First-principles data

With PET-OMat-S (machine-learned potential), we obtain for Ta8 Ti1 (I4/mmm) a formation energy from the elements of 0.02 eV atom⁻¹.
Calculations on Ca1 O5 Sr4 (I4/m) with vdW-DF (remark: doubtful: it includes the strain energy of another functional's geometry) yield a formation energy from the elements of -3.10 eV atom⁻¹.
With DFT-r2SCAN, we obtain for Ag1 Cu1 Pt8 (P4/m) a formation energy from the elements of -0.03 eV atom⁻¹.
When Pd3 Ti1 (P63/mmc) is measured, the formation enthalpy is -260 kJ/mol. With DFT-r2SCAN, we obtain for Pd3 Ti1 (I4/mmm) a formation energy from the elements of -0.63 eV atom⁻¹.
With PET-MAD-S 1.6 (machine-learned potential), we obtain for N6 Sc1 Y5 (C2/m) a formation energy from the elements of -2.01 eV atom⁻¹.
With PBEsol+D3(BJ), we obtain for Mg2PbS3 (P-3m1) (remark: doubtful: it includes the strain energy of another functional's geometry) a formation energy from the elements of -1.25 eV atom⁻¹.
Calculations on InGa2Sb3 (Cmc21) with DFT-HSE06 yield a formation energy from the elements of -0.22 eV atom⁻¹.
With DFT-HSE06, we obtain for Cl2 K1 Rb1 (Fm3̄m) a formation energy from the elements of -1.99 eV atom⁻¹.
Calculations on Cd1 Hg3 S2 Se1 Te1 (Amm2) with DFT-PBEsol yield a formation energy from the elements of -0.23 eV atom⁻¹.
With DFT-HSE06, we obtain for Lu1 Pb1 Pd1 (P6̄2m) a formation energy from the elements of -0.85 eV atom⁻¹.
With DFT-HSE06, we obtain for Co5CuGa4 (P4/mmm) (remark: doubtful: it includes the strain energy of another functional's geometry) a formation energy from the elements of -0.06 eV atom⁻¹.
With DFT-HSE06, we obtain for Ge1 P1 Ru2 Sr1 (I4mm) a formation energy from the elements of -0.85 eV atom⁻¹.